First-principles data

Calculations on scandium oxide (Sc2O3) in R-3c, no. 167 (temperature: 300) with Boltzmann equation in r²SCAN yield a BTE-calculated mean phonon thermal conductivity κph at room temperature using the r²SCAN functional of 15.78 W/(m·K), a lattice contribution to the thermal conductivity along the least conducting axis at room temperature, calculated by solving the BTE with the r²SCAN functional of 15.71 W/(m·K), a ratio of κL in the most conductive direction to that in the least conductive at room temperature (Boltzmann transport, r²SCAN) of 1.01, a ⟨Γ/ω⟩ (phonon BTE, r2SCAN, 300 K) of 1.38 % and a ratio of coherence conductivity κc to total lattice thermal conductivity κL at room temperature (BTE with the r2SCAN functional) of 2.99 %. As measured, Sc2O3 (Ia-3) has a thermal conductivity of 17 W/(m K) (polycrystal, 300 K).
Calculations on antimony telluride (Sb2Te3) in Pnma, no. 62 (temperature: 300) with Boltzmann equation in r²SCAN+rVV10 yield a BTE-calculated mean phonon thermal conductivity κph at room temperature using the r²SCAN functional of 0.90 W/(m·K), a ⟨Γ/ω⟩ (phonon BTE, r2SCAN, 300 K) of 3.09 % and a ratio of coherence conductivity κc to total lattice thermal conductivity κL at room temperature (BTE with the r2SCAN functional) of 14.45 %. Experimentally, Sb2Te3 (R-3m) has a thermal conductivity of 1.63 W/(m K) (300 K, p-type).
Calculations on Cs3STe3V in Pnma, no. 62 (temperature: 300) with Boltzmann equation in r²SCAN+rVV10 yield a BTE-calculated mean phonon thermal conductivity κph at room temperature using the r²SCAN functional of 0.20 W/(m·K), a lattice contribution to the thermal conductivity along the least conducting axis at room temperature, calculated by solving the BTE with the r²SCAN functional of 0.19 W/(m·K), a ratio of κL in the most conductive direction to that in the least conductive at room temperature (Boltzmann transport, r²SCAN) of 1.11, a mean relative phonon linewidth at room temperature (dispersion-corrected r2SCAN) of 7.2 % and a wave-like tunneling fraction of the lattice thermal conductivity at room temperature from r2SCAN with van der Waals corrections of 55 %.
With Boltzmann equation in r²SCAN, we obtain for Ge7O16Ti in Cmmm, no. 65 (temperature: 300) a BTE-calculated mean phonon thermal conductivity κph at room temperature using the r²SCAN functional of 27.33 W/(m·K), a minimum over directions of the r2SCAN lattice thermal conductivity (LTC) at room temperature of 25.3 W/(m·K), a ratio of κL in the most conductive direction to that in the least conductive at room temperature (Boltzmann transport, r²SCAN) of 1.23 and a ⟨Γ/ω⟩ (phonon BTE, r2SCAN, 300 K) of 1.10 %.
With Boltzmann equation in r²SCAN, we obtain for zircon-type hafnium silicate (temperature: 300) a BTE-calculated mean phonon thermal conductivity κph at room temperature using the r²SCAN functional of 20.32 W/(m·K), a lattice contribution to the thermal conductivity along the least conducting axis at room temperature, calculated by solving the BTE with the r²SCAN functional of 19.35 W/(m·K), a ratio of κL in the most conductive direction to that in the least conductive at room temperature (Boltzmann transport, r²SCAN) of 1.15, a ⟨Γ/ω⟩ (phonon BTE, r2SCAN, 300 K) of 1.00 % and a ratio of coherence conductivity κc to total lattice thermal conductivity κL at room temperature (BTE with the r2SCAN functional) of 1.59 %. As measured, it has a thermal conductivity of 13.3 W/(m K) (polycrystal, 97.6% dense, 303 K, laser flash and hot disk).
Calculations on In3Li3Ni4PbTiZr3 in R3m, no. 160 (temperature: 300) with Boltzmann equation in r²SCAN yield a BTE-calculated mean phonon thermal conductivity κph at room temperature using the r²SCAN functional of 4.61 W/(m·K), a lattice contribution to the thermal conductivity along the least conducting axis at room temperature, calculated by solving the BTE with the r²SCAN functional of 4.54 W/(m·K), a ratio of κL in the most conductive direction to that in the least conductive at room temperature (Boltzmann transport, r²SCAN) of 1.02, a ⟨Γ/ω⟩ (phonon BTE, r2SCAN, 300 K) of 0.67 % and a ratio of coherence conductivity κc to total lattice thermal conductivity κL at room temperature (BTE with the r2SCAN functional) of 3.50 %.
Calculations on potassium fluoride (KF) in P63/mmc, no. 194 (temperature: 300) with Boltzmann equation in r²SCAN yield a BTE-calculated mean phonon thermal conductivity κph at room temperature using the r²SCAN functional of 4.10 W/(m·K), a lattice contribution to the thermal conductivity along the least conducting axis at room temperature, calculated by solving the BTE with the r²SCAN functional of 4.05 W/(m·K), a ratio of κL in the most conductive direction to that in the least conductive at room temperature (Boltzmann transport, r²SCAN) of 1.04, a r2SCAN average phonon linewidth-to-frequency ratio at room temperature of 4.5 % and a ratio of coherence conductivity κc to total lattice thermal conductivity κL at room temperature (BTE with the r2SCAN functional) of 4.84 %. When KF (NaCl structure, Fm-3m) is measured, the thermal conductivity is 7.1 W/(m K) (298 K).
Calculations on O9Si4Sr in P-6c2, no. 188 (temperature: 300) with Boltzmann equation in r²SCAN yield a BTE-calculated mean phonon thermal conductivity κph at room temperature using the r²SCAN functional of 3.55 W/(m·K), a minimum over directions of the r2SCAN lattice thermal conductivity (LTC) at room temperature of 2.17 W/(m·K), a r2SCAN anisotropy ratio (max/min) of the lattice thermal conductivity κL at room temperature of 2.9, a r2SCAN average phonon linewidth-to-frequency ratio at room temperature of 2.3 % and a ratio of coherence conductivity κc to total lattice thermal conductivity κL at room temperature (BTE with the r2SCAN functional) of 21.71 %.
Calculations on Ag2GaRb3S4 in P21/c, no. 14 (temperature: 300) with Boltzmann equation in r²SCAN+rVV10 yield a BTE-calculated mean phonon thermal conductivity κph at room temperature using the r²SCAN functional of 0.41 W/(m·K), a lattice contribution to the thermal conductivity along the least conducting axis at room temperature, calculated by solving the BTE with the r²SCAN functional of 0.36 W/(m·K), a ratio of κL in the most conductive direction to that in the least conductive at room temperature (Boltzmann transport, r²SCAN) of 1.26, a mean relative phonon linewidth at room temperature (dispersion-corrected r2SCAN) of 5.1 % and a wave-like tunneling fraction of the lattice thermal conductivity at room temperature from r2SCAN with van der Waals corrections of 43 %.
Calculations on O4SbSc in I41md, no. 109 (temperature: 300) with Boltzmann equation in r²SCAN yield a BTE-calculated mean phonon thermal conductivity κph at room temperature using the r²SCAN functional of 19.56 W/(m·K), a lattice contribution to the thermal conductivity along the least conducting axis at room temperature, calculated by solving the BTE with the r²SCAN functional of 18.31 W/(m·K), a ratio of κL in the most conductive direction to that in the least conductive at room temperature (Boltzmann transport, r²SCAN) of 1.20, a ⟨Γ/ω⟩ (phonon BTE, r2SCAN, 300 K) of 1.10 % and a ratio of coherence conductivity κc to total lattice thermal conductivity κL at room temperature (BTE with the r2SCAN functional) of 2.06 %.
With Boltzmann equation in r²SCAN, we obtain for CuNb3O8 in P-1, no. 2 (temperature: 300) a BTE-calculated mean phonon thermal conductivity κph at room temperature using the r²SCAN functional of 4.59 W/(m·K), a lattice contribution to the thermal conductivity along the least conducting axis at room temperature, calculated by solving the BTE with the r²SCAN functional of 1.69 W/(m·K), a ratio of κL in the most conductive direction to that in the least conductive at room temperature (Boltzmann transport, r²SCAN) of 3.85, a ⟨Γ/ω⟩ (phonon BTE, r2SCAN, 300 K) of 3.27 % and a ratio of coherence conductivity κc to total lattice thermal conductivity κL at room temperature (BTE with the r2SCAN functional) of 16.35 %.
Calculations on magnesium aluminate (MgAl2O4) in Imma, no. 74 (temperature: 300, grain: 20) with Boltzmann equation in r²SCAN yield a BTE-calculated mean phonon thermal conductivity κph at room temperature using the r²SCAN functional of 47.32 W/(m·K), a lattice contribution to the thermal conductivity along the least conducting axis at room temperature, calculated by solving the BTE with the r²SCAN functional of 46.27 W/(m·K), a ratio of κL in the most conductive direction to that in the least conductive at room temperature (Boltzmann transport, r²SCAN) of 1.04, a ⟨Γ/ω⟩ (phonon BTE, r2SCAN, 300 K) of 0.55 %, a ratio of coherence conductivity κc to total lattice thermal conductivity κL at room temperature (BTE with the r2SCAN functional) of 1.44 % and an average lattice thermal conductivity at room temperature for a grain size of 20 nm (r2SCAN) of 12.2 W/(m·K). Experimentally, MgAl2O4 (spinel, Fd-3m) has a thermal conductivity of 0.15 W/(cm K) (single crystal, 298 K).
Calculations on BiS3Sc in P21/m, no. 11 (temperature: 300) with Boltzmann equation in r²SCAN+rVV10 yield a BTE-calculated mean phonon thermal conductivity κph at room temperature using the r²SCAN functional of 2.39 W/(m·K), a lowest directional κL at room temperature (r2SCAN+vdW) of 1.12 W/(m·K), a lattice thermal conductivity anisotropy κ_max/κ_min at room temperature (dispersion-corrected r2SCAN) of 3.4, a mean relative phonon linewidth at room temperature (dispersion-corrected r2SCAN) of 2.7 % and a ratio of coherence conductivity κc to total lattice thermal conductivity κL at room temperature (BTE with the r2SCAN functional) of 8.82 %.
With Boltzmann equation in r²SCAN, we obtain for Ba5Hf2W2O15 in P-3m1 (temperature: 300) a BTE-calculated mean phonon thermal conductivity κph at room temperature using the r²SCAN functional of 3.46 W/(m·K), a minimum over directions of the r2SCAN lattice thermal conductivity (LTC) at room temperature of 2.24 W/(m·K), a r2SCAN anisotropy ratio (max/min) of the lattice thermal conductivity κL at room temperature of 1.8, a r2SCAN average phonon linewidth-to-frequency ratio at room temperature of 1.9 % and a ratio of coherence conductivity κc to total lattice thermal conductivity κL at room temperature (BTE with the r2SCAN functional) of 13.80 %.
With Boltzmann equation in r²SCAN, we obtain for AlCrN4O2P2 in Pmc21, no. 26 (temperature: 300, grain: 20) (remark: without scattering by spins) a BTE-calculated mean phonon thermal conductivity κph at room temperature using the r²SCAN functional of 58.48 W/(m·K), a lattice contribution to the thermal conductivity along the least conducting axis at room temperature, calculated by solving the BTE with the r²SCAN functional of 32.43 W/(m·K), a ratio of κL in the most conductive direction to that in the least conductive at room temperature (Boltzmann transport, r²SCAN) of 2.69 and an average lattice thermal conductivity at room temperature for a grain size of 20 nm (r2SCAN) of 12.8 W/(m·K).
With Boltzmann equation in r²SCAN, we obtain for tungsten trioxide (WO3) in P6cc, no. 184 (temperature: 300) a BTE-calculated mean phonon thermal conductivity κph at room temperature using the r²SCAN functional of 4.36 W/(m·K), a minimum over directions of the r2SCAN lattice thermal conductivity (LTC) at room temperature of 2.17 W/(m·K), a r2SCAN anisotropy ratio (max/min) of the lattice thermal conductivity κL at room temperature of 4, a r2SCAN average phonon linewidth-to-frequency ratio at room temperature of 2.1 % and a ratio of coherence conductivity κc to total lattice thermal conductivity κL at room temperature (BTE with the r2SCAN functional) of 18.06 %.
Calculations on BC4PSi4 in R3m, no. 160 (temperature: 300, grain: 20) with Boltzmann equation in r²SCAN+rVV10 yield a BTE-calculated mean phonon thermal conductivity κph at room temperature using the r²SCAN functional of 321.69 W/(m·K), a lattice contribution to the thermal conductivity along the least conducting axis at room temperature, calculated by solving the BTE with the r²SCAN functional of 233.97 W/(m·K), a ratio of κL in the most conductive direction to that in the least conductive at room temperature (Boltzmann transport, r²SCAN) of 1.56, a ⟨Γ/ω⟩ (phonon BTE, r2SCAN, 300 K) of 0.13 %, a ratio of coherence conductivity κc to total lattice thermal conductivity κL at room temperature (BTE with the r2SCAN functional) of 0.16 % and an average κ_lat (r2SCAN+vdW, 300 K, grain size 20 nm) of 28.78 W/(m·K).
With Boltzmann equation in r²SCAN, we obtain for germanium dioxide (GeO2) in Pbca, no. 61 (temperature: 300) a BTE-calculated mean phonon thermal conductivity κph at room temperature using the r²SCAN functional of 22.15 W/(m·K), a minimum over directions of the r2SCAN lattice thermal conductivity (LTC) at room temperature of 21.5 W/(m·K), a ratio of κL in the most conductive direction to that in the least conductive at room temperature (Boltzmann transport, r²SCAN) of 1.05, a ⟨Γ/ω⟩ (phonon BTE, r2SCAN, 300 K) of 0.99 % and a ratio of coherence conductivity κc to total lattice thermal conductivity κL at room temperature (BTE with the r2SCAN functional) of 2.57 %. In experiments on GeO2 (P42/mnm), the thermal conductivity is 52.9 W/(m K) (film, 1100 nm, along c, 300 K, time-domain thermoreflectance).
With Boltzmann equation in r²SCAN, we obtain for indium sulfide (In2S3) in Fddd, no. 70 (temperature: 300) a BTE-calculated mean phonon thermal conductivity κph at room temperature using the r²SCAN functional of 1.18 W/(m·K), a lattice contribution to the thermal conductivity along the least conducting axis at room temperature, calculated by solving the BTE with the r²SCAN functional of 0.96 W/(m·K), a ratio of κL in the most conductive direction to that in the least conductive at room temperature (Boltzmann transport, r²SCAN) of 1.49, a ⟨Γ/ω⟩ (phonon BTE, r2SCAN, 300 K) of 5.62 % and a ratio of coherence conductivity κc to total lattice thermal conductivity κL at room temperature (BTE with the r2SCAN functional) of 28.31 %.
With Boltzmann equation in r²SCAN, we obtain for Ca2MgS3 in P-3m1, no. 164 (temperature: 300, grain: 20) a BTE-calculated mean phonon thermal conductivity κph at room temperature using the r²SCAN functional of 8.85 W/(m·K), a lattice contribution to the thermal conductivity along the least conducting axis at room temperature, calculated by solving the BTE with the r²SCAN functional of 8.22 W/(m·K), a ratio of κL in the most conductive direction to that in the least conductive at room temperature (Boltzmann transport, r²SCAN) of 1.23, a ⟨Γ/ω⟩ (phonon BTE, r2SCAN, 300 K) of 1.29 %, a ratio of coherence conductivity κc to total lattice thermal conductivity κL at room temperature (BTE with the r2SCAN functional) of 4.23 % and an average lattice thermal conductivity at room temperature for a grain size of 20 nm (r2SCAN) of 4.7 W/(m·K).
With Boltzmann equation in r²SCAN+rVV10, we obtain for pyrite-type CdS2 in Pa-3, no. 205 (temperature: 300) a BTE-calculated mean phonon thermal conductivity κph at room temperature using the r²SCAN functional of 3.07 W/(m·K), a lattice contribution to the thermal conductivity along the least conducting axis at room temperature, calculated by solving the BTE with the r²SCAN functional of 3.07 W/(m·K), a ratio of κL in the most conductive direction to that in the least conductive at room temperature (Boltzmann transport, r²SCAN) of 1.00, a ⟨Γ/ω⟩ (phonon BTE, r2SCAN, 300 K) of 3.92 % and a ratio of coherence conductivity κc to total lattice thermal conductivity κL at room temperature (BTE with the r2SCAN functional) of 5.97 %.
With Boltzmann equation in r²SCAN+rVV10, we obtain for Cd5Mg3Se16 in P1, no. 1 (temperature: 300) a BTE-calculated mean phonon thermal conductivity κph at room temperature using the r²SCAN functional of 1.45 W/(m·K), a lattice contribution to the thermal conductivity along the least conducting axis at room temperature, calculated by solving the BTE with the r²SCAN functional of 1.37 W/(m·K), a ratio of κL in the most conductive direction to that in the least conductive at room temperature (Boltzmann transport, r²SCAN) of 1.12, a ⟨Γ/ω⟩ (phonon BTE, r2SCAN, 300 K) of 2.72 % and a ratio of coherence conductivity κc to total lattice thermal conductivity κL at room temperature (BTE with the r2SCAN functional) of 16.70 %.
With Boltzmann equation in r²SCAN+rVV10, we obtain for Te2S in C2 (temperature: 300) a BTE-calculated mean phonon thermal conductivity κph at room temperature using the r²SCAN functional of 2.20 W/(m·K), a lattice contribution to the thermal conductivity along the least conducting axis at room temperature, calculated by solving the BTE with the r²SCAN functional of 1.20 W/(m·K), a ratio of κL in the most conductive direction to that in the least conductive at room temperature (Boltzmann transport, r²SCAN) of 2.84, a ⟨Γ/ω⟩ (phonon BTE, r2SCAN, 300 K) of 1.95 % and a ratio of coherence conductivity κc to total lattice thermal conductivity κL at room temperature (BTE with the r2SCAN functional) of 1.51 %.
With Boltzmann equation in r²SCAN+rVV10, we obtain for SiTe2 in P21/c (temperature: 300) a BTE-calculated mean phonon thermal conductivity κph at room temperature using the r²SCAN functional of 1.36 W/(m·K), a lattice contribution to the thermal conductivity along the least conducting axis at room temperature, calculated by solving the BTE with the r²SCAN functional of 0.61 W/(m·K), a ratio of κL in the most conductive direction to that in the least conductive at room temperature (Boltzmann transport, r²SCAN) of 3.22, a ⟨Γ/ω⟩ (phonon BTE, r2SCAN, 300 K) of 1.00 % and a ratio of coherence conductivity κc to total lattice thermal conductivity κL at room temperature (BTE with the r2SCAN functional) of 4.00 %.
With Boltzmann equation in r²SCAN+rVV10, we obtain for SeTe3Zn4 in P-43m, no. 215 (temperature: 300, grain: 50) a BTE-calculated mean phonon thermal conductivity κph at room temperature using the r²SCAN functional of 13.15 W/(m·K), a lattice contribution to the thermal conductivity along the least conducting axis at room temperature, calculated by solving the BTE with the r²SCAN functional of 13.15 W/(m·K), a ratio of κL in the most conductive direction to that in the least conductive at room temperature (Boltzmann transport, r²SCAN) of 1.00, a ⟨Γ/ω⟩ (phonon BTE, r2SCAN, 300 K) of 1.03 %, a ratio of coherence conductivity κc to total lattice thermal conductivity κL at room temperature (BTE with the r2SCAN functional) of 1.67 % and an average κ_lat (r2SCAN+vdW, 300 K, grain size 50 nm) of 4.3 W/(m·K).
With Boltzmann equation in r²SCAN, we obtain for 4H-aluminum nitride in P63mc, no. 186 (temperature: 300, grain: 20) a BTE-calculated mean phonon thermal conductivity κph at room temperature using the r²SCAN functional of 240.36 W/(m·K), a lattice contribution to the thermal conductivity along the least conducting axis at room temperature, calculated by solving the BTE with the r²SCAN functional of 207.30 W/(m·K), a ratio of κL in the most conductive direction to that in the least conductive at room temperature (Boltzmann transport, r²SCAN) of 1.24, a ⟨Γ/ω⟩ (phonon BTE, r2SCAN, 300 K) of 0.18 %, a ratio of coherence conductivity κc to total lattice thermal conductivity κL at room temperature (BTE with the r2SCAN functional) of 0.10 % and an average lattice thermal conductivity at room temperature for a grain size of 20 nm (r2SCAN) of 31.5 W/(m·K). In the lab, AlN (wurtzite, P63mc) shows a thermal conductivity of 2.85 W/(cm K) (300 K, highest measured value).
With Boltzmann equation in r²SCAN, we obtain for InSbTe in Pnma, no. 62 (temperature: 300) a BTE-calculated mean phonon thermal conductivity κph at room temperature using the r²SCAN functional of 3.63 W/(m·K), a lattice contribution to the thermal conductivity along the least conducting axis at room temperature, calculated by solving the BTE with the r²SCAN functional of 1.35 W/(m·K), a ratio of κL in the most conductive direction to that in the least conductive at room temperature (Boltzmann transport, r²SCAN) of 5.12, a ⟨Γ/ω⟩ (phonon BTE, r2SCAN, 300 K) of 0.80 % and a ratio of coherence conductivity κc to total lattice thermal conductivity κL at room temperature (BTE with the r2SCAN functional) of 1.00 %.
With Boltzmann equation in r²SCAN+rVV10, we obtain for As4NbO20V3 in P4, no. 75 (temperature: 300) a BTE-calculated mean phonon thermal conductivity κph at room temperature using the r²SCAN functional of 7.00 W/(m·K), a lowest directional κL at room temperature (r2SCAN+vdW) of 3.24 W/(m·K), a ratio of κL in the most conductive direction to that in the least conductive at room temperature (Boltzmann transport, r²SCAN) of 2.74, a mean relative phonon linewidth at room temperature (dispersion-corrected r2SCAN) of 1.5 % and a ratio of coherence conductivity κc to total lattice thermal conductivity κL at room temperature (BTE with the r2SCAN functional) of 7.02 %.
With Boltzmann equation in r²SCAN, we obtain for NaO4ScZn2 in R-3m, no. 166 (temperature: 300) a BTE-calculated mean phonon thermal conductivity κph at room temperature using the r²SCAN functional of 12.87 W/(m·K), a minimum over directions of the r2SCAN lattice thermal conductivity (LTC) at room temperature of 6.84 W/(m·K), a r2SCAN anisotropy ratio (max/min) of the lattice thermal conductivity κL at room temperature of 2.3, a r2SCAN average phonon linewidth-to-frequency ratio at room temperature of 1.9 % and a ratio of coherence conductivity κc to total lattice thermal conductivity κL at room temperature (BTE with the r2SCAN functional) of 2.08 %.
Calculations on AlInK2Sn4 in Cc, no. 9 (temperature: 300) with Boltzmann equation in r²SCAN+rVV10 yield a BTE-calculated mean phonon thermal conductivity κph at room temperature using the r²SCAN functional of 1.11 W/(m·K), a lattice contribution to the thermal conductivity along the least conducting axis at room temperature, calculated by solving the BTE with the r²SCAN functional of 1.04 W/(m·K), a ratio of κL in the most conductive direction to that in the least conductive at room temperature (Boltzmann transport, r²SCAN) of 1.18, a ⟨Γ/ω⟩ (phonon BTE, r2SCAN, 300 K) of 2.81 % and a ratio of coherence conductivity κc to total lattice thermal conductivity κL at room temperature (BTE with the r2SCAN functional) of 12.77 %.
With Boltzmann equation in r²SCAN+rVV10, we obtain for Be3PdTe4 in P-4m2 (temperature: 300) a BTE-calculated mean phonon thermal conductivity κph at room temperature using the r²SCAN functional of 20.13 W/(m·K), a lowest directional κL at room temperature (r2SCAN+vdW) of 6.31 W/(m·K), a lattice thermal conductivity anisotropy κ_max/κ_min at room temperature (dispersion-corrected r2SCAN) of 4.3, a mean relative phonon linewidth at room temperature (dispersion-corrected r2SCAN) of 0.3 % and a ratio of coherence conductivity κc to total lattice thermal conductivity κL at room temperature (BTE with the r2SCAN functional) of 0.57 %.
Calculations on BaMg2Bi2 in P-3m1 (temperature: 300) with Boltzmann equation in r²SCAN yield a BTE-calculated mean phonon thermal conductivity κph at room temperature using the r²SCAN functional of 6.71 W/(m·K), a lattice contribution to the thermal conductivity along the least conducting axis at room temperature, calculated by solving the BTE with the r²SCAN functional of 6.30 W/(m·K), a ratio of κL in the most conductive direction to that in the least conductive at room temperature (Boltzmann transport, r²SCAN) of 1.10, a ⟨Γ/ω⟩ (phonon BTE, r2SCAN, 300 K) of 0.73 % and a ratio of coherence conductivity κc to total lattice thermal conductivity κL at room temperature (BTE with the r2SCAN functional) of 0.65 %.